formula  symmetry  case  method  result  observed
Th2Be2C  R-3m  -  r2SCAN meta-GGA  density 8.93 g/cm³; energy above competing phases 150 meV/atom; cohesive energy 5.52 eV/atom; states at Fermi level 0.90 per eV per atom  -
Cr2CCl2  R-3m  -  r2SCAN meta-GGA  density 4.04 g/cm³; cohesive energy 4.26 eV/atom  -
BiCuF6  R-3  -  r2SCAN meta-GGA  volume 14.3 Å³ per atom  -
Sc2Ni3Be  P6_3/mmc  -  r2SCAN meta-GGA  magnetic moment 0.00 μB per atom  -
SrPt  Pnma  -  r2SCAN meta-GGA  calculated band gap 0.00 eV  -
Sr3Ir4Zn8  I4/mmm  -  GGA-PBE  density 8.50 g/cm³; energy above competing phases -23 meV/atom; cohesive energy 3.13 eV/atom; states at Fermi level 0.37 per eV per atom  -
EuPt3In2  P6/mmm  -  GGA-PBE  formation energy -0.65 eV per atom  -
RbFe(SeO4)2  C2/m  -  r2SCAN meta-GGA  volume 17.2 Å³ per atom  -
NaPd3Si2  Imm2  -  r2SCAN meta-GGA  formation energy -0.63 eV per atom  -
NbRh  P4/mmm  -  GGA-PBE  volume 15.9 Å³ per atom  volume = 15.38 Å³/atom (diffraction)
CsOsO3F3  P-1  -  r²SCAN+rVV10  magnetic moment 0.00 μB per atom  -
titanium(III) chloride (TiCl3)  C2/c  bands: r2scan  r2SCAN meta-GGA  width W of the frontier d bands 1.07 eV; strongest hopping in the frontier d bands 0.160 eV; spread of the frontier d orbitals' levels 0.15 eV  -
LiNi2AlO6  C2/m  -  r2SCAN meta-GGA  density 4.16 g/cm³; energy above competing phases 38 meV/atom; cohesive energy 4.88 eV/atom  -
InOF  Fddd  -  GGA-PBE  formation energy -1.98 eV per atom  -
LaZrF7  P2_1  -  r2SCAN meta-GGA  magnetic moment 0.00 μB per atom  -
Ce3InN  Pm-3m  -  GGA-PBE  formation energy -0.82 eV per atom  -